## rhombohedral AgLaZn2 (R3m, rhombohedral)
MACE-MPA-0 (machine-learned potential) results
shear modulus (Hill average): 20.76 GPa
Young's modulus (Hill average): 55.68 GPa
elastic constant C11: 92.20 GPa
elastic constant C12: 38.16 GPa
elastic constant C13: 49.46 GPa
elastic constant C33: 68.90 GPa

## rhombohedral gallia (R-3, rhombohedral)
PET-OMAD-S (machine-learned potential) results
shear modulus (Hill average): 81.96 GPa
Young's modulus (Hill average): 211.8 GPa
elastic constant C11: 354.0 GPa
elastic constant C12: 140.8 GPa
elastic constant C13: 84.70 GPa
elastic constant C33: 241.9 GPa
experiment: Ga2O3 (β, C2/m): shear modulus 88 GPa (298 K, Voigt average of measured single-crystal stiffnesses), Young's modulus 261 GPa (single crystal, thin suspended crystal, nanomechanical resonator)

## trigonal AlAs2In2N (P3m1, trigonal)
PET-OMAD-S (machine-learned potential) results
shear modulus (Hill average): 29.89 GPa
Young's modulus (Hill average): 78.81 GPa
elastic constant C11: 113.5 GPa
elastic constant C12: 50.18 GPa
elastic constant C13: 45.75 GPa
elastic constant C33: 143.0 GPa

## triclinic CO8Si3 (P1, triclinic)
PBEsol results
shear modulus (Hill average): 25.02 GPa
Young's modulus (Hill average): 65.69 GPa
highest zone-centre vibration of the computed cell: 1195 cm⁻¹
energy of mixing from SiO2 and CO2 in the P1 structure: 41.29 meV/atom
Poisson's ratio (Hill average): 0.313
longitudinal speed of sound in a polycrystal: 6.450 km/s

## In3AlP3Sb (R3m)
PET-OMAD-S (machine-learned potential) results
shear modulus (Hill average): 27.65 GPa
Young's modulus (Hill average): 72.00 GPa
elastic constant C11: 102.0 GPa
elastic constant C12: 40.20 GPa
elastic constant C13: 37.34 GPa
elastic constant C33: 111.7 GPa

## monoclinic Al3GaN4 (Pm, monoclinic)
PET-OMAD-S (machine-learned potential) results
shear modulus (Hill average): 109.7 GPa
Young's modulus (Hill average): 276.2 GPa
Poisson's ratio (Hill average): 0.260
Vickers hardness (empirical estimate): 16.56 GPa
longitudinal speed of sound in a polycrystal: 9.177 km/s
transverse speed of sound in a polycrystal: 5.229 km/s

## BaRhSiO6 (P312)
SevenNet-l3i5 (machine-learned potential) results
shear modulus (Hill average): 34.85 GPa
Young's modulus (Hill average): 93.58 GPa
elastic constant C11: 177.3 GPa
elastic constant C12: 101.4 GPa
elastic constant C13: 62.17 GPa
elastic constant C33: 119.7 GPa

## cubic NPtV3 (Pm-3m, cubic)
SevenNet-0 (machine-learned potential) results
shear modulus (Hill average): 68.11 GPa
Young's modulus (Hill average): 186.6 GPa
elastic constant C11: 359.4 GPa
elastic constant C12: 179.5 GPa
elastic constant C44: 56.48 GPa
Poisson's ratio (Hill average): 0.370

## cubic strontium nitride fluoride (Fd-3m, cubic)
HSE06 results
shear modulus (Hill average): 37.31 GPa
Young's modulus (Hill average): 92.75 GPa
elastic constant C11: 101.0 GPa
elastic constant C12: 39.70 GPa
elastic constant C44: 42.57 GPa
Poisson's ratio (Hill average): 0.243

## orthorhombic Fe5Pt (Cmmm, orthorhombic)
PET-OMat-S (machine-learned potential) results
shear modulus (Hill average): 71.03 GPa
Young's modulus (Hill average): 184.9 GPa
Poisson's ratio (Hill average): 0.302
longitudinal speed of sound in a polycrystal: 4.899 km/s
transverse speed of sound in a polycrystal: 2.610 km/s
elastic Debye temperature: 373.2 K

## monoclinic GeIn2MgN4 (Pm, monoclinic)
SevenNet-0 (machine-learned potential) results
shear modulus (Hill average): 55.86 GPa
Young's modulus (Hill average): 145.7 GPa
Poisson's ratio (Hill average): 0.304
longitudinal speed of sound in a polycrystal: 5.965 km/s
transverse speed of sound in a polycrystal: 3.165 km/s
elastic Debye temperature: 434.5 K

## orthorhombic Ag3Cu2 (Immm, orthorhombic)
SevenNet-l3i5 (machine-learned potential) results
shear modulus (Hill average): 27.34 GPa
Young's modulus (Hill average): 75.71 GPa
Poisson's ratio (Hill average): 0.385
longitudinal speed of sound in a polycrystal: 3.903 km/s
transverse speed of sound in a polycrystal: 1.689 km/s
elastic Debye temperature: 227.3 K

## orthorhombic AlMo5 (Cmmm, orthorhombic)
SevenNet-l3i5 (machine-learned potential) results
shear modulus (Hill average): 57.07 GPa
Young's modulus (Hill average): 158.7 GPa
Poisson's ratio (Hill average): 0.390
longitudinal speed of sound in a polycrystal: 5.958 km/s
transverse speed of sound in a polycrystal: 2.526 km/s
elastic Debye temperature: 339.7 K

## cubic BiGa4Sb3 (P-43m, cubic)
PET-OMAD-S (machine-learned potential) results
shear modulus (Hill average): 23.57 GPa
Young's modulus (Hill average): 60.37 GPa
highest zone-centre vibration of the computed cell: 207.4 cm⁻¹
energy of mixing from GaSb and GaBi in the F-43m structure: 4.911 meV/atom
Poisson's ratio (Hill average): 0.281
longitudinal speed of sound in a polycrystal: 3.574 km/s

## orthorhombic Al9Ta2W (Fmmm, orthorhombic)
MACE-MPA-0 (machine-learned potential) results
shear modulus (Hill average): 104.1 GPa
Young's modulus (Hill average): 257.1 GPa
Poisson's ratio (Hill average): 0.235
longitudinal speed of sound in a polycrystal: 6.415 km/s
transverse speed of sound in a polycrystal: 3.778 km/s
elastic Debye temperature: 505.9 K

## Cd5SSe3Te (R3m)
PBEsol results
shear modulus (Hill average): 15.05 GPa
Young's modulus (Hill average): 41.06 GPa
elastic constant C11: 75.02 GPa
elastic constant C12: 40.19 GPa
elastic constant C13: 35.76 GPa
elastic constant C33: 80.92 GPa

## orthorhombic InN4Sc2Y (Pmmm, orthorhombic)
PBEsol results
shear modulus (Hill average): 117.8 GPa
Young's modulus (Hill average): 293.2 GPa
Poisson's ratio (Hill average): 0.244
longitudinal speed of sound in a polycrystal: 7.698 km/s
transverse speed of sound in a polycrystal: 4.478 km/s

## rhombohedral HfLa2O6Sr (R3, rhombohedral)
MACE-MPA-0 (machine-learned potential) results
shear modulus (Hill average): 47.54 GPa
Young's modulus (Hill average): 124.2 GPa
elastic constant C11: 205.7 GPa
elastic constant C12: 106.2 GPa
elastic constant C13: 63.69 GPa
elastic constant C33: 128.8 GPa

## hexagonal CHfNV (P-6m2, hexagonal)
PET-MAD-S 1.6 (machine-learned potential) results
shear modulus (Hill average): 160.4 GPa
Young's modulus (Hill average): 398.0 GPa
elastic constant C11: 479.6 GPa
elastic constant C12: 143.2 GPa
elastic constant C13: 121.0 GPa
elastic constant C33: 573.6 GPa

## rhombohedral InSe3Y (R3m, rhombohedral)
MACE-MPA-0+D3(BJ) (machine-learned potential) results
shear modulus (Hill average): 17.01 GPa
Young's modulus (Hill average): 44.10 GPa
elastic constant C11: 64.87 GPa
elastic constant C12: 26.13 GPa
elastic constant C13: 17.77 GPa
elastic constant C33: 71.76 GPa

## monoclinic Ag2Ca2SrZn (C2/m, monoclinic)
PET-OMAD-S (machine-learned potential) results
shear modulus (Hill average): 18.91 GPa
Young's modulus (Hill average): 48.19 GPa
highest zone-centre vibration of the computed cell: 182.4 cm⁻¹
energy of mixing from Ca3Ag2Zn and Sr3Ag2Zn in the Cmmm structure: 12.37 meV/atom
Poisson's ratio (Hill average): 0.275
longitudinal speed of sound in a polycrystal: 3.526 km/s

## tetragonal Pd3Zr (I4/mmm, tetragonal)
PET-OMAD-S (machine-learned potential) results
shear modulus (Hill average): 72.55 GPa
Young's modulus (Hill average): 190.9 GPa
elastic constant C11: 235.4 GPa
elastic constant C12: 142.8 GPa
elastic constant C13: 137.3 GPa
elastic constant C33: 246.0 GPa

## lime (calcia)
PBEsol results
shear modulus (Hill average): 80.11 GPa
Young's modulus (Hill average): 195.3 GPa
elastic constant C11: 230.0 GPa
elastic constant C12: 58.69 GPa
elastic constant C44: 76.62 GPa
Poisson's ratio (Hill average): 0.219
experiment: shear modulus 81 GPa, Young's modulus 181 GPa (polycrystal, 273 K), C11 224 GPa (lime, single crystal, 298 K), C12 62 GPa (200 K), C44 80.6 GPa (298 K, quoted from Dragoo and Spain), Poisson's ratio 0.218 (rock salt, single crystal, 298 K, Hill average from single-crystal constants, ultrasonic pulse)

## tetragonal AlAuCa (P4/nmm, tetragonal)
PET-MAD-S 1.6 (machine-learned potential) results
shear modulus (Hill average): 27.29 GPa
Young's modulus (Hill average): 71.18 GPa
elastic constant C11: 106.8 GPa
elastic constant C12: 30.00 GPa
elastic constant C13: 49.82 GPa
elastic constant C33: 74.23 GPa